Computed values

1. CdHgSeTe (space group P3m1, no. 156): GGA-PBE (remark: without LO-TO splitting) ω$_{max}$(Γ) 162 1/cm
2. In$_{2}$Ga$_{5}$AlP$_{8}$ (space group P3m1, no. 156), ε_[1-100] = +2%, uniaxial: GGA-PBEsol strain energy 3.050 meV per atom, uniaxial stress (tension positive) 2.356 GPa
3. cubic perovskite strontium zirconate: RPBE Hill shear modulus 86.70 GPa, E$_{Hill}$ 215.6 GPa, elastic tensor component C$_{11}$ 283.7 GPa, elastic tensor component C$_{12}$ 68.25 GPa, elastic tensor component C$_{44}$ 74.96 GPa; vs measured: SrZrO3 (perovskite, Pnma): Young's modulus 170 GPa
4. Co$_{4}$InTl (space group P-6m2, no. 187), under 6 GPa: LDA magnetization M 0.59 μB per atom
5. HfSnO$_{4}$ (space group P2$_{1}$/c, no. 14): GGA-PBEsol enthalpy of formation -2.67 eV atom⁻¹
6. FePt2Ni (space group P4/mmm): GGA-PBE lattice parameter along the a axis 2.720 Å, lattice parameter c 7.403 Å, mass density 15.30 g cm⁻³, mean nearest-neighbour (NN) spacing 2.668 Å, minimum first-shell distance around Ni 2.667 Å, d$_{max}$ from Ni to its first coordination shell 2.720 Å; vs measured: a = 3.871, c = 3.635 Å (ferronickelplatinum), density 15.39 g/cm³ (ferronickelplatinum, calculated from X-ray cell)
7. SnSb2Se2Te2 (space group R-3m): GGA-PBEsol atomic volume 27.7 A^3/atom
8. half-Heusler MgCuSn: GGA-PBEsol lattice parameter along the a axis 6.153 Å, mass density 5.891 g cm⁻³, mean nearest-neighbour (NN) spacing 2.664 Å; vs measured: a = 6.262 Å (MgAgAs type)
9. InAlTe$_{2}$ (space group R-3m, no. 166), ε_[11-20] = +1.2%, uniaxial: GGA-PBE atomic volume 29.3 A^3/atom
10. GaBNSb (space group R3m, no. 160), lattice fixed to that of AlBNSb: GGA-PBEsol N(E) within ~0.2 eV of E$_{F}$ 0.149 states/eV per atom
11. Li4CaZnSn2 (space group R-3m): GGA-PBE mass density 3.874 g cm⁻³, mean nearest-neighbour (NN) spacing 2.779 Å, lattice parameter along the a axis 4.762 Å, lattice parameter c 24.27 Å, average of the 8 shortest interatomic distances from the Zn site 2.803 Å
12. Na$_{2}$HgI$_{4}$ (space group I-4, no. 82): PBE0@PBE theoretical minimum direct band gap 3.951 eV
13. VNb2CN2 (space group P-6m2): r²SCAN mass density 7.408 g cm⁻³, mean nearest-neighbour (NN) spacing 2.164 Å, lattice parameter along the a axis 2.924 Å, lattice parameter c 8.377 Å, average of the 6 shortest interatomic distances from the V site 2.114 Å
14. monoclinic InSe (space group C2/m): PBE+D3(BJ) enthalpy of formation -0.48 eV atom⁻¹; vs measured: InSe (R3m): formation enthalpy -118 kJ/mol (powder, 298 K, standard enthalpy from Barin's thermochemical tables)
15. Ru$_{3}$Co (space group P-6m2, no. 187), +1% biaxial strain parallel to (0001): LDA theoretical E$_{g}$ 0.00 eV
16. Sr5Co2MoO10 (space group I4/mmm): r²SCAN maximum spin magnetic moment on a single atom 2.570 Bohr magnetons
17. periclase (magnesium oxide), -0.8% biaxial strain parallel to (111): GW (G0W0@PBE) theoretical minimum direct band gap 7.027 eV; vs measured: unstrained MgO (Fm-3m): band gap 7.7 eV (direct, optical)
18. In2GaP3 (space group C2221): MACE-MPA-0 (machine-learned potential) lowest zone-center optical phonon frequency (negative if imaginary) 68.86 1/cm
19. NbIrSi (space group Pnma, no. 62): PET-OMAD-S (machine-learned potential) atomic volume 14.6 A^3/atom; vs measured: volume 14.76 Å³/atom (diffraction)
20. yttrium oxide (space group R-3c, no. 167), -0.75% biaxial strain parallel to (0001): GGA-PBE (remark: without LO-TO splitting) ω$_{max}$(Γ) 574 1/cm; vs measured: unstrained Y2O3 (Ia-3): highest zone-centre phonon 592 cm⁻¹ (powder, Raman)
21. GaSbSeTe$_{2}$ (space group R3m, no. 160): PBE+D3(BJ) mass density 6.447 g cm⁻³, mean nearest-neighbour (NN) spacing 2.843 Å, lattice parameter along the a axis 4.051 Å, lattice parameter c 28.57 Å, average of the 6 shortest interatomic distances from the Ga site 2.790 Å
22. aluminum nitride (space group P6$_{3}$/mmc, no. 194): HSE06@PBE theoretical minimum direct band gap 6.521 eV; vs measured: AlN (F-43m): smallest direct gap 5.93 eV (film, spectroscopic ellipsometry)
23. CaMgCl$_{4}$ (space group P4/mmm, no. 123): GGA-PBE (remark: doubtful) harmonic average of the effective mass of holes over crystal directions 0.943 mₑ
24. rutile TiO2 (space group P42/mnm), +5.4% shear strain between [110] and [001]: GGA-PBEsol mean nearest-neighbour (NN) spacing 1.935 Å, minimum first-shell distance around Ti 1.923 Å, d$_{max}$ from Ti to its first coordination shell 1.981 Å
25. CaVAsO$_{6}$ (space group Cm, no. 8), +1% biaxial strain parallel to (001): r²SCAN lattice parameter along the a axis 10.46 Å, b 3.746 Å, lattice parameter c 6.843 Å, mass density 3.342 g cm⁻³, mean nearest-neighbour (NN) spacing 1.765 Å, minimum first-shell distance around O 1.625 Å
26. fluorite calcium fluoride: GGA-PBE (remark: without LO-TO splitting) ω$_{max}$(Γ) 306 1/cm; vs measured: highest zone-centre phonon 323 cm⁻¹ (fluorite, single crystal, 300 K, Raman spectroscopy)
27. orthorhombic ZnSiN2 (space group Pna21), -1% uniaxial strain along [010]: vdW-DF-cx theoretical minimum direct band gap 3.910 eV
28. Au$_{5}$Cu$_{3}$Sn$_{8}$ (space group P2/m, no. 10), ε_[001] = -1%, uniaxial: GGA-PBEsol atomic volume 20.8 A^3/atom
29. HfZrS$_{4}$, nanosheet, biaxially strained in plane by +2%: HSE06 IP 7.13 eV
30. V$_{4}$Cr$_{2}$Co$_{3}$O$_{18}$ (space group P-1, no. 2): PBE+U maximum spin magnetic moment on a single atom 2.900 Bohr magnetons
31. W2S3Se (space group Cm), -1.5% uniaxial strain along [010]: HSE06@PBE theoretical minimum direct band gap 1.960 eV
32. Mg$_{3}$GaAlO$_{6}$ (space group R3m, no. 160), +1.5% uniaxial deformation along [0001], cell otherwise fixed: MACE-MPA-0 (machine-learned potential) strain energy 1.997 meV per atom, uniaxial stress (tension positive) 3.732 GPa